Computed values

Calculations on CaCoRh2B2 in Cmmm, #65 with r2SCAN yield a mean atomic volume of 12.2 A^3/atom.
Calculations on TlAlSBr2 in P2_12_12_1, #19 with r2SCAN+rVV10 yield a mean atomic volume of 29.6 A^3/atom.
With r2SCAN+D4, we obtain for SBr2·H2O in P2_1, #4 a mean atomic volume of 19.8 A^3/atom.
Calculations on Rb2K4O3 in I4/mmm, #139 with r2SCAN yield a mean atomic volume of 22.9 A^3/atom.
When Li2CO3 (C2/c) is measured, the volume is 9.74 Å³/atom (diffraction). With r2SCAN+rVV10, we obtain for Li2CO3 in Imm2, #44 a mean atomic volume of 9.6 A^3/atom.
With PBE, we obtain for Ge2TeSe in R3m, #160 a mean atomic volume of 26.0 A^3/atom.
Measurements on NaAlSiO4 (P32) find a volume of 13.44 Å³/atom (300 K, diffraction). Calculations on CaFe2O4-type NaAlSiO4 with r2SCAN yield a mean atomic volume of 8.8 A^3/atom.
Calculations on UMo2Ir17 in R-3m, #166 with r2SCAN yield a mean atomic volume of 14.7 A^3/atom.